Crystal & Symmetry & Case & Theory & V/N [Å³ per atom] & experiment \\
\hline
PbSSeSn & #38 & - & rev-vdW-DF2 & 26.5 & - \\
IrPtSi2 & P21/m & -1.5% biaxial strain in the (100) plane & DFT-PBEsol & 14.2 & - \\
CPTiW & #160 & +1.2% biaxial strain in the (10-10) plane & DFT-PBEsol & 12.6 & - \\
zinc-blende scandium nitride & #216 & - & WC & 14.3 & ScN (Fm-3m): volume = 11.46 Å³/atom (diffraction) \\
wurtzite CdO & P63mc & - & DFT-PBEsol & 16.3 & CdO (Fm-3m): volume = 12.94 Å³/atom (diffraction) \\
iron cobalt lead silicide (Fe2Co4PbSi) & #166 & - & MACE-MPA-0 (machine-learned potential) & 12.7 & - \\
Pb2SeTe & #166 & - & DFT (LDA) & 30.5 & - \\
lithium tantalum niobium oxide (Li2TaNbO6) & #148 & +1% biaxial strain in the (0001) plane & DFT-PBEsol & 10.7 & - \\